| formula | space group | theory | remark | result | experimental value |
|---|---|---|---|---|---|
| monoclinic Pb3Zn2Se2Te3 | #8 | PBEsol | - | E_form -0.33 eV/atom | - |
| tetragonal Na2CdI4 (sodium cadmium iodide) | #121 | PBEsol | - | calculated Eg 3.10 eV | - |
| tetragonal InRh2Si (indium rhodium silicide) | #123 | rSCAN | - | electronic density of states near the Fermi level (within about 0.2 eV) 0.306 states/eV per atom; mean carrier speed at the Fermi energy 5.910 10⁵ m/s | - |
| tetragonal intermetallic Sc3OsRuAu | #139 | vdW-DF2 | - | electronic density of states near the Fermi level (within about 0.4 eV) 0.444 states/eV per atom | - |
| rhombohedral CoNiGe2Si2 | #166 | r²SCAN | - | resistivity ρ at 300 K 9.2 μΩ cm | - |
| 1T-SnSe2 | #164 | r²SCAN+D3(BJ) | doubtful | lattice thermal conductivity κL along c at room temperature 1.413 W/mK | thermal conductivity = 0.9 W/(m K) (single crystal, along c, 300 K, laser flash) |
| orthorhombic intermetallic Mo3Ru | #71 | MS0 | - | atomic volume 15.1 Å^3/atom | - |
| AlB3N3As | Pm | SevenNet-l3i5 (machine-learned potential) | - | Hill-averaged shear modulus GH 51.19 GPa; polycrystalline Young's modulus (Hill) 135.8 GPa; Hill-averaged Poisson ratio 0.326; polycrystalline longitudinal sound velocity 7.584 km/s; shear sound speed (polycrystalline) 3.851 km/s; Debye temperature from elastic constants 584.9 K | - |
| triclinic RbSnAlF6 (rubidium tin aluminum fluoride) | #1 | r²SCAN | - | bulk modulus 24 GPa | - |
| NaLi3O2 | P-4m2 | r²SCAN | - | atomic volume 9.5 Å^3/atom | - |
| Sr2Ir3Cu | R-3m | HSE06 | doubtful: it includes the strain energy of another functional's geometry | E_form -0.16 eV/atom | - |
| RbScGeCl6 | P312 | HSE06 | - | minimum optical phonon frequency ω_min at the Γ point (imaginary modes negative) 17.99 cm⁻¹ | - |